Simulation summary

LuNi in #62
functional: vdW-DF2
energy of formation: -0.60 eV/atom
observed: formation enthalpy -95 kJ/mol (give or take 0.023, by high-temperature direct synthesis calorimetry)

CsCl-type rhodium aluminide
functional: HSE06+D3
energy of formation: -1.42 eV/atom
observed: formation enthalpy -212.7 kJ/mol (powder, direct synthesis calorimetry)

Ba2V4Te3O18 in #15
functional: HSE06+D3
energy of formation: -2.12 eV/atom

Na2In2GeS6 in Cc
functional: GGA-PBEsol
energy of formation: -0.75 eV/atom

Zr5Pb3 in #193
functional: SCAN
energy of formation: -0.50 eV/atom
observed: formation enthalpy -404.8 kJ/mol (high-temperature direct synthesis calorimetry)

full-Heusler Ru2VSi
functional: r²SCAN
energy of formation: -0.64 eV/atom

BaZnP2O7 in P-1
functional: HSE
energy of formation: -2.53 eV/atom

Ce15B8N25 in #167
functional: revPBE
energy of formation: -1.25 eV/atom